Simulation summary

Compound & Space group & System & Method & Mean atomic volume [Å³/atom] & measured \\
\hline
AuGaSTe & R3m, rhombohedral & - & LDA & 25 & - \\
Fe5PtNi4 & P4/mmm, tetragonal & - & SevenNet-0 (machine-learned potential) & 12 & - \\
YTaAg3Ga3 & P-4m2, tetragonal & - & r2SCAN & 18 & - \\
ZrCuSiAs-type LaMnAsO & - & at 4 GPa & CHGNet 0.3.0 (machine-learned potential) & 19 & - \\
VMoO5 & Amm2 & - & PET-OMat-S (machine-learned potential) & 13 & VMoO5 (P4/n): volume = 13.30 Å³/atom (diffraction) \\
cobalt aluminum oxide & Fd-3m, cubic & - & PBE & 10 & - \\
ordered W0.25Mo0.75S2 & Pmm2, orthorhombic & - & PET-OMat-S+D3(BJ) (machine-learned potential) & 18 & - \\
Sn2Ge2SSe3 & R-3m, rhombohedral & biaxially strained by +2.4% in the (0001) plane & SCAN & 24 & - \\